Calculated properties

[r²SCAN+rVV10] monoclinic GaTe (C2/m): density ρ = 5.38 g/cm3, formation energy with respect to competing phases = -87 meV/atom, cohesive energy of the solid = 3.18 eV per atom [lab value: density = 5.44 g/cm³ (monoclinic)]
[r2SCAN meta-GGA] cubic Laves phase LuIr2: density ρ = 17.88 g/cm3, formation energy with respect to competing phases = 22 meV/atom, cohesive energy of the solid = 7.07 eV per atom, DOS at the Fermi level = 0.55 per eV per atom
[r2SCAN meta-GGA] Hg2GeS4 (P-42m): density ρ = 5.74 g/cm3, cohesive energy of the solid = 2.66 eV per atom
[r2SCAN meta-GGA] MgZnSi2O6 (P21/c): density ρ = 3.82 g/cm3, cohesive energy of the solid = 5.71 eV per atom
[rev-vdW-DF2] GeCl2 (Pbcn, no. 60): density ρ = 2.85 g/cm3, formation energy with respect to competing phases = 12 meV/atom
[r²SCAN+rVV10] SiH2 (Pnma, no. 62): density ρ = 1.02 g/cm3, cohesive energy of the solid = 3.11 eV per atom
[r2SCAN meta-GGA] Ra2CuSe (P3m1, no. 156): density ρ = 6.18 g/cm3, formation energy with respect to competing phases = 79 meV/atom, cohesive energy of the solid = 3.38 eV per atom, DOS at the Fermi level = 0.34 per eV per atom
[optB86b-vdW] cuprite Cu2O: density ρ = 6.10 g/cm3 [lab value: density = 6 g/cm³ (cubic)]
[r2SCAN meta-GGA] YZnAsO (R-3m, no. 166): density ρ = 5.85 g/cm3, formation energy with respect to competing phases = 10 meV/atom, cohesive energy of the solid = 4.85 eV per atom
[r2SCAN meta-GGA] TiWC2 (P63/mmc, no. 194): density ρ = 10.08 g/cm3, cohesive energy of the solid = 7.35 eV per atom, DOS at the Fermi level = 0.09 per eV per atom
[r²SCAN+rVV10] RbBiS2 (R-3m, no. 166): density ρ = 5.25 g/cm3, formation energy with respect to competing phases = -54 meV/atom, cohesive energy of the solid = 3.32 eV per atom
[r²SCAN+rVV10] CuNH2 (P21/m, no. 11): density ρ = 3.42 g/cm3, formation energy with respect to competing phases = 138 meV/atom, cohesive energy of the solid = 3.51 eV per atom
[r2SCAN meta-GGA] PbSe (Cmcm, no. 63): density ρ = 8.08 g/cm3, formation energy with respect to competing phases = 37 meV/atom, cohesive energy of the solid = 3.31 eV per atom [lab value: PbSe (Fm-3m): density = 8.3 g/cm³, cohesive energy = 523 kJ/mol (heats of formation)]
[r²SCAN+rVV10] ordered KCd0.5Zn0.5Sb (Pmma, no. 51): density ρ = 4.31 g/cm3, formation energy with respect to competing phases = 22 meV/atom, cohesive energy of the solid = 2.23 eV per atom
[r2SCAN meta-GGA] CaYCd2 (Fm-3m): density ρ = 5.52 g/cm3, cohesive energy of the solid = 2.47 eV per atom, DOS at the Fermi level = 0.601 per eV per atom
[r²SCAN+rVV10] HgCdSiTe4 (I-4, no. 82): density ρ = 5.99 g/cm3, cohesive energy of the solid = 2.64 eV per atom
[r2SCAN meta-GGA] Gd2S3-type Sc2O3 (Pnma): density ρ = 4.44 g/cm3, formation energy with respect to competing phases = 151 meV/atom, cohesive energy of the solid = 7.02 eV per atom [lab value: Sc2O3 (Ia-3): cohesive energy = 7.03 eV per atom (with the zero-point motion left in, extrapolated to 0 K, from enthalpies of formation and atomisation); Sc2O3 (cubic, Ia-3): density = 3860 kg/m³]
[r2SCAN meta-GGA] Ra2IrH4 (I4/mmm, no. 139): density ρ = 7.84 g/cm3, formation energy with respect to competing phases = -20 meV/atom, cohesive energy of the solid = 3.34 eV per atom, DOS at the Fermi level = 0.25 per eV per atom
[r2SCAN meta-GGA] ZrTiNi3Pt3 (P63/mmc, no. 194): density ρ = 13.22 g/cm3, formation energy with respect to competing phases = 84 meV/atom, cohesive energy of the solid = 5.88 eV per atom, DOS at the Fermi level = 0.21 per eV per atom
[r²SCAN+U] Li2CrF5 (C2/m, no. 12): density ρ = 2.98 g/cm3
[r2SCAN meta-GGA] KZnAs (P63/mmc, no. 194): density ρ = 3.79 g/cm3, formation energy with respect to competing phases = -103 meV/atom, cohesive energy of the solid = 2.34 eV per atom
[r2SCAN meta-GGA] Be2Sb2O5 (C2/c): density ρ = 5.34 g/cm3, formation energy with respect to competing phases = 222 meV/atom, cohesive energy of the solid = 4.87 eV per atom
[r2SCAN meta-GGA] LiGa (Pm-3m): density ρ = 4.27 g/cm3, cohesive energy of the solid = 2.47 eV per atom, DOS at the Fermi level = 0.26 per eV per atom
[r2SCAN meta-GGA] ScAg2Al (Fm-3m, no. 225): density ρ = 6.77 g/cm3, formation energy with respect to competing phases = -11 meV/atom, cohesive energy of the solid = 3.67 eV per atom, DOS at the Fermi level = 0.37 per eV per atom